{"formula": "BiLiO₂", "sg": "P4mm", "xc": "revPBE+D3(BJ)", "calculated direct band gap [eV]": 1.604}
{"formula": "CsLiO", "sg": "P6₃/mmc", "xc": "SCAN", "calculated direct band gap [eV]": 2.308}
{"formula": "rock-salt OZn", "sg": "Fm3̄m", "case": "ε_biax = -0.8% in the (001) plane", "measured": "unstrained OZn (P63mc): band gap = 3.37 eV (powder, 10 K, photoluminescence)", "xc": "HSE06@PBE", "calculated direct band gap [eV]": 3.808}
{"formula": "PbNb2O6", "sg": "R3", "case": "+1.5% biaxial strain in the (0001) plane, other dimensions held", "xc": "PBE0@PBE", "calculated direct band gap [eV]": 5.199}
{"formula": "GeO₂Sn", "sg": "P4mm", "xc": "rVV10", "calculated direct band gap [eV]": 2.102}
{"formula": "Ruddlesden-Popper Ba₃S₇Zr₂", "sg": "I4/mmm", "case": "ε_biax = -1.6% in the (001) plane", "measured": "unstrained Ba3S7Zr2 (P42/mnm): band gap = 1.28 eV (single crystal, 295 K, photoluminescence peak)", "xc": "GGA-PBEsol", "calculated direct band gap [eV]": 0.684}
{"formula": "Al₂As₂GaP", "sg": "P3m1", "case": "1 GPa", "xc": "r²SCAN", "calculated direct band gap [eV]": 1.964}
{"formula": "B₂Ga₂N₃P", "sg": "Pmm2", "case": "2 GPa", "xc": "rev-vdW-DF2", "calculated direct band gap [eV]": 1.796}